First-principles data

At the B3LYP level, YAG (Y₃Al₅O₁₂) in Ia-3d, cubic (remark: without LO-TO splitting) shows a highest-frequency Γ mode without LO–TO splitting of 857 cm⁻¹. When Y3Al5O12 (Ia-3d) is measured, the highest zone-centre phonon is 857 cm⁻¹ (garnet, powder, 300 K, Raman spectroscopy).
At the PBEsol level, cubic perovskite BaZrO₃ (remark: without LO-TO splitting) shows a highest-frequency Γ mode without LO–TO splitting of 502 cm⁻¹. In experiments on it, the highest zone-centre phonon is 516 cm⁻¹ (cubic perovskite, single crystal, infrared reflectivity with Kramers-Kronig analysis).